ZrTaHf [Imma, orthorhombic]
functional: PET-MAD-S 1.6 (machine-learned potential)
incompressibility: 99 GPa

chalcopyrite GaCuTe2
functional: MS0
calculated minimum direct band gap: 0.500 eV
expt.: band gap 1.23 eV (chalcopyrite)

Nb12As3P [Fm-3, cubic]
functional: PET-MAD-S 1.6 (machine-learned potential)
enthalpy of formation: -0.46 eV per atom

CoSi2 [C2/m, monoclinic], in the CoGe2 lattice
functional: r2SCAN
incompressibility: 81 GPa
expt.: CoSi2 (Fm-3m): bulk modulus 158 GPa (298 K, 660 Å film on Si(100), from fitted C11 and C12, Brillouin scattering)

Nb3MoN4 [P-6m2], +0.5% biaxial strain in the (0001) plane
functional: PBEsol
cell volume per atom: 10.3 Å3/atom

C10H6Te2 [P-1], -2.4% biaxial strain in the (001) plane
functional: rVV10
cell volume per atom: 12.1 Å3/atom
expt.: unstrained C10H6Te2 (P-1): volume 13.11 Å³/atom (298 K, diffraction)

Ta2TiNb2C5 [R3m, rhombohedral], under 4 GPa
functional: TASK
mean density of states in a window of roughly ±0.2 eV centred on EF: 0.275 states/eV per atom

HgAsP [R3m, rhombohedral]
functional: PBEsol
enthalpy of formation: 0.09 eV per atom

Ni12AlP3 [P4/mmm]
functional: SevenNet-0 (machine-learned potential)
enthalpy of formation: -0.36 eV per atom

SrPbMo2O8 [I-4], -1.6% uniaxial strain along [001]
functional: r2SCAN
calculated minimum direct band gap: 3.594 eV

ZnNiPt2 [I4/mmm, tetragonal], non-spin-polarized
functional: OFR2
remark: doubtful: the average over energy may be far from the value at the Fermi level itself, and can even change the other way
mean density of states in a window of roughly ±0.4 eV centred on EF: 1.184 states/eV per atom

SrCu2Se2 [P-3m1, trigonal]
functional: PBEsol
enthalpy of formation: -0.84 eV per atom

SnZrPb2O6 [P4mm, tetragonal]
functional: PBEsol
lowest optical phonon frequency at Γ (imaginary shown as negative): -63.95 cm^-1
average electronic part of the relative permittivity: 6.089
zero-frequency electronic refractive index (directional average): 2.468
birefringence (ne − no): -0.067

β-ZrSi [Cmcm], -2% uniaxial strain along [001]
functional: r2SCAN
unit-cell parameter a: 3.811 angstrom
cell parameter along the b axis: 9.965 angstrom
c lattice constant: 3.681 angstrom
D_calc: 5.669 g/cc
average distance from each atom to its closest neighbor: 2.574 angstrom
shortest Si–neighbor distance in the first coordination shell: 2.417 angstrom
expt.: ZrSi (Cmcm): a = 3.752, b = 9.9, c = 3.749 Å (powder, Debye-Scherrer X-ray diffraction, on the paper's own axes); unstrained ZrSi (phase not stated): density 5.56 g/cm³ (X-ray)

Zn2Li9 [C2/m, monoclinic]
functional: r2SCAN
cell volume per atom: 17.4 Å3/atom

PbCO3 [Pmmn, orthorhombic], in the BaCO3 lattice
functional: PBEsol
remark: doubtful
conduction-band effective mass: 1.02 m_e